{"compound": "Pd₄Ti", "space_group": "I4/m", "system": "(001) surface, d_slab = 5.8 Å", "method": "r2SCAN+SOC", "work function [eV]": 4.42}
{"compound": "ordered InTe₀.₅Se₀.₅", "space_group": "P6₃mc", "system": "two-dimensional crystal, layer count 1", "method": "GW (G0W0@r2SCAN)", "calculated direct band gap [eV]": 2.571}
{"compound": "AgCaSb", "space_group": "Pnma", "system": "(010) surface, d_slab = 4.6 Å", "method": "HSE12", "calculated direct band gap [eV]": 1.184}
{"compound": "BaInP", "space_group": "Pnma", "system": "(100) surface, d_slab = 15.2 Å", "method": "r2SCAN meta-GGA", "surface energy σ [J m-2]": 0.81}
{"compound": "CdZnSSe", "space_group": "Pmm2, no. 25", "system": "boron-on-zinc substitution (site 2 of 3), substituted fraction x = 1/6", "method": "r2SCAN+D4", "remark": "doubtful: the moment doesn't fit the electron count, so bands are partly filled on this k-mesh", "net spin magnetisation per cell [μB]": 0.512, "largest local magnetic moment (spin contribution) [μB]": 0.116}
{"compound": "Al₇As₃P₂Sb₂", "space_group": "R3m", "system": "Si replacing P (Si_P) (site 2 of 2), 1/8 substitution", "method": "r2SCAN meta-GGA", "remark": "doubtful: the moment doesn't fit the electron count, so bands are partly filled on this k-mesh", "net spin magnetisation per cell [μB]": 0.556, "largest local magnetic moment (spin contribution) [μB]": 0.050}
{"compound": "CaCl₆CsMn", "space_group": "C2", "system": "neutral Cs interstitial (Csᵢ), 27-atom cell, chemical potentials of the pure elements", "method": "AM05", "remark": "doubtful: it includes the strain energy of another functional's geometry", "formation enthalpy [eV]": -3.03}
{"compound": "CdSeTe₂Zn₂", "space_group": "Cm", "system": "As replacing Te (As_Te) (next to 2 Cd and 2 Zn), 1/12 substitution", "method": "HSE06 hybrid DFT", "remark": "doubtful: it includes the strain energy of another functional's geometry", "ΔE_sub [eV]": 1.71}
{"compound": "ordered Mg₀.₅Zn₀.₅O", "space_group": "C222", "system": "Al replacing Zn (Al_Zn) (site 2 of 2), 1/12 substitution", "method": "DFT (PBEsol)", "calculated width of the largest electronic gap close to EF [eV]": 1.879, "calculated electronic gap between occupied and empty levels [eV]": 0.000, "observed": "Mg0.5Zn0.5O (alloy, P63mc): band gap 4.5 eV (film)"}
{"compound": "Mg4La2PtAg", "space_group": "Amm2", "system": "neutral La vacancy (next to 3 Ag and 10 Mg), 32-atom cell, from the pure elements", "method": "MS2", "remark": "doubtful: it includes the strain energy of another functional's geometry", "formation enthalpy [eV]": 2.16}
{"compound": "Heusler TiCo2Al", "space_group": "Fm-3m", "system": "Nb substituting for Al, 25% Nb", "method": "PBEsol+SOC", "density of states N(E) averaged over approximately EF ± 0.4 eV [states/eV per atom]": 0.840, "net spin magnetisation per cell [μB]": 5.376, "largest local magnetic moment (spin contribution) [μB]": 0.736, "largest orbital moment magnitude on any atom [μB]": 0.024}
{"compound": "NiPdTe", "space_group": "Pnma", "system": "(010) surface, d_slab = 5.6 Å", "method": "DFT (PBEsol)", "work function [eV]": 4.67}
{"compound": "NiWO4", "space_group": "P2/c", "system": "Ru substituting for Ni, 1 in 4", "method": "PBEsol+DMFT", "remark": "not the ground state", "max. long-lived d moment (PM state) [μB]": 1.864, "maximum equal-time d-shell moment [μB]": 1.907}
{"compound": "As₂BiSb", "space_group": "R3m", "system": "Sn replacing Sb (Sn_Sb), 1/7 substitution", "method": "vdW-DF2", "density of states N(E) averaged over approximately EF ± 0.4 eV [states/eV per atom]": 0.178}
{"compound": "MoW3Te8", "space_group": "Pm", "method": "HSE06+D3(BJ)", "density of states N(E) averaged over approximately EF ± 0.4 eV [states/eV per atom]": 0.188}
{"compound": "ordered CdS₀.₆Se₀.₄", "space_group": "C2", "system": "Cu replacing Cd (Cu_Cd) (site 1 of 3), 1/15 substitution", "method": "r2SCAN meta-GGA", "net spin magnetisation per cell [μB]": 1, "largest local magnetic moment (spin contribution) [μB]": 0.380}